PET-OMat-S (machine-learned potential) run on Zr10CrW (space group P-1) finished: formation energy from the elements = 0.1 eV per atom
MACE-MPA-0 (machine-learned potential) run on Ta₂Sb₂SO (space group P1̄) finished: cell volume per atom = 21 A^3/atom
TASK run on CrO₂ (space group R3m), in the unit cell of MoO₂ finished: density of states within about 0.2 eV of the Fermi energy = 0.316 states/eV per atom, ⟨vF⟩ = 2.312 10⁵ m/s
DFT-PBEsol run on ordered Sc₀.₇₅Al₀.₂₅N (space group P2/m) finished: cell volume per atom = 11 A^3/atom
MACE-MPA-0 (machine-learned potential) run on Mo₄Al₂Nb₃ (space group P3̄m1) finished: cell volume per atom = 16 A^3/atom
DFT-PBEsol run on Mg₂Pb₄Se₅Te (space group P3̄m1) (remark: doubtful: the gap is so narrow that the bands may be inverted) finished: CBM effective mass = 0.21 m_e
optB88-vdW run on CdZrF6 (space group Cmme) finished: CBM effective mass = 0.65 m_e
AK13 run on CuUBa₂O₆ (space group I4/m) finished: largest local spin magnetic moment μ_spin = 0.604 μ_B
DFT-r2SCAN run on Ni₂Ca₅Sr₃S₁₂ (space group R32), -0.8% (112̄0) biaxial strain finished: mh* (harmonic average over directions) = 0.724 m_e, E_strain = 1.003 meV per atom, avg. in-plane stress (+ = tension) = -0.807 GPa
HSE12 run on Ag₂Co₅Ir (space group Amm2) finished: density of states within about 0.2 eV of the Fermi energy = 0.239 states/eV per atom, spin polarisation near the Fermi level = -22.55 %, largest local spin magnetic moment μ_spin = 2.392 μ_B
PBEsol+U run on MnAg₂SeO₆ (space group R3), spin spiral with a rotation angle of 120° finished: largest local spin magnetic moment μ_spin = 2.604 μ_B, ΔE vs. the calculation with initially parallel spins = 2.026 meV per Mn atom
r²SCAN+rVV10 run on C19Cr2Fe3O19Sb2 (space group P-1), -2% uniaxial strain along [010] (remark: doubtful) finished: mh* (harmonic average over directions) = 4.001 m_e
DFT-r2SCAN run on Zn₂PdIr₂FeTi₂ (space group P4̄m2) finished: density of states within about 0.2 eV of the Fermi energy = 0.176 states/eV per atom, Voigt–Reuss–Hill shear modulus = 90.82 GPa, polycrystalline Young's modulus (Hill) = 238.9 GPa, elastic constant C11 = 350.1 GPa, elastic constant C12 = 115.9 GPa, elastic constant C13 = 183.3 GPa
DFT-PBEsol run on B₂PSb (space group P3m1) finished: formation energy from the elements = 0.1 eV per atom
HISS run on MnTbSb₂ (space group P4/nmm) finished: theoretical VBM–CBM gap = 0.0 eV
DFT-r2SCAN run on NiIrGe2 (space group P21/c) finished: a = 6.851 Å, b-axis lattice constant = 6.117 Å, c = 5.528 Å, calculated density = 11.36 g/cc, mean NN distance = 2.398 Å, β (conventional cell) = 90.22 deg
PET-OMat-S (machine-learned potential) run on Ba5Ga (space group P4/mmm) (remark: without LO-TO splitting) finished: highest optical phonon frequency at Γ = 93 cm-1
DFT (LDA) run on C₃₀H₁₆N₉ (space group P1̄), P = 1 GPa finished: magnetic moment = 0.0 μB per atom
DFT-PBEsol run on SnAl₅Ru₆ (space group Cmmm) finished: density of states within about 0.4 eV of the Fermi energy = 0.708 states/eV per atom
r²SCAN+rVV10 run on SnGeSeTe (space group P2₁/m) (remark: doubtful: it includes the strain energy of another functional's geometry) finished: formation energy from the elements = -0.2 eV per atom
SevenNet-0+D3(BJ) (machine-learned potential) run on ordered Na₀.₂₅Li₀.₇₅O (space group P1̄), P1̄ chemical order, 56% hetero-pairs (remark: doubtful: a label or description may not fit the structure that was computed) finished: formation energy from the elements = -1.4 eV per atom
DFT-r2SCAN run on cubic In₂Ge₂O₇, +0.75% (111) biaxial strain (remark: doubtful) finished: mh* (harmonic average over directions) = 1.889 m_e
DFT-HSE06 run on WTa₃S₆ (space group R3) (remark: doubtful: it includes the strain energy of another functional's geometry) finished: formation energy from the elements = -0.8 eV per atom
PBEsol+U+SOC run on NiCuDyGe₂ (space group I4̄m2), uniaxially strained by -4.5% along [100] finished: magnetic moment = 1.0 μB per atom
SevenNet-0 (machine-learned potential) run on Mo₈Ta (space group I4/mmm) finished: formation energy from the elements = -0.1 eV per atom
DFT-PBEsol run on Sn₃Ba₈GeP₈ (space group P1), -1.6% (001) biaxial strain finished: mh* (harmonic average over directions) = 0.503 m_e, E_strain = 4.146 meV per atom, avg. in-plane stress (+ = tension) = -1.368 GPa
EAM (force field) run on Ni₂Pt₇Cu₅W₂ (space group I4̄2m) (remark: doubtful: it relaxed to a cell whose proportions differ from the given one's by over 8%) finished: cell volume per atom = 13 A^3/atom
DFT (LDA) run on stannite SnZnCu₂S₄, uniaxially strained by +1.5% along [110] finished: cell volume per atom = 19 A^3/atom; vs measured: unstrained SnZnCu2S4 (I-4): volume = 20.02 Å³/atom (293 K, diffraction)
rev-vdW-DF2 run on ReF₆ (space group R3̄), P = 4 GPa finished: density of states within about 0.2 eV of the Fermi energy = 0.936 states/eV per atom, spin polarisation near the Fermi level = 99.70 %, largest local spin magnetic moment μ_spin = 0.781 μ_B
DFT-PBEsol run on Ag₂F₃ (space group P4/mmm) finished: density of states within about 0.2 eV of the Fermi energy = 0.409 states/eV per atom, total-energy difference E − E_R3̄c = 52.57 meV per atom
DFT-r2SCAN run on TiWSi₂ (space group Pmn2₁), -2.4% (010) biaxial strain finished: cell volume per atom = 14 A^3/atom
DFT-PBEsol run on Fr2HfH6 (space group P-3m1) finished: elastic constant C33 = 17.46 GPa, elastic constant C44 = 11.09 GPa, polycrystalline Poisson's ratio ν (Hill average) = 0.235, vL (polycrystal) = 2.128 km/s, shear sound speed (polycrystalline) = 1.252 km/s, Debye temperature ΘD from the average sound velocity = 154.2 K